1. Cs2K3OsO6 (space group C2/m): DFT-r2SCAN conduction-band effective mass 5.90 mₑ
2. monoclinic PbSnBr4 (space group C2/m): r2SCAN+rVV10 conduction-band effective mass 0.43 mₑ
3. rhombohedral Ba7Ca2Mn5O20 (space group R-3m): r2SCAN+U conduction-band effective mass 4.20 mₑ
4. RbLiY2O4 (space group Cmcm): DFT-r2SCAN conduction-band effective mass 0.78 mₑ
5. orthorhombic MgScGaS4 (space group Pnma): DFT-r2SCAN conduction-band effective mass 1.20 mₑ
6. triclinic C30H40N2O2S4 (space group P-1): r2SCAN+rVV10 conduction-band effective mass 2.10 mₑ
7. monoclinic Mg2ZnN2 (space group C2/m): DFT-r2SCAN conduction-band effective mass 0.23 mₑ
8. trigonal Sr2Zn2O2TeS (space group P3m1): DFT-r2SCAN conduction-band effective mass 0.30 mₑ
9. triclinic C12H16N6O10 (space group P-1): r2SCAN+rVV10 conduction-band effective mass 4.20 mₑ
10. CsYCdS3 (space group Cmcm): r2SCAN+rVV10 conduction-band effective mass 0.73 mₑ
11. triclinic ReSi2O3(PO4)3 (space group P-1): DFT-r2SCAN conduction-band effective mass 28.00 mₑ
12. zinc-blende GaSb (space group F-43m): r2SCAN+rVV10 conduction-band effective mass 0.04 mₑ; vs measured: electron mass 0.042 m_e
13. Sr(BF4)2 (space group C2/m): DFT-r2SCAN conduction-band effective mass 0.66 mₑ
14. cubic Ca6PtO8 (space group Fm-3m): DFT-r2SCAN conduction-band effective mass 0.83 mₑ
15. rhombohedral SnS2 (tin(IV) sulfide) (space group R-3m): r2SCAN+rVV10 conduction-band effective mass 0.54 mₑ
16. Rb3PO4 (space group Pnma): DFT-r2SCAN conduction-band effective mass 0.53 mₑ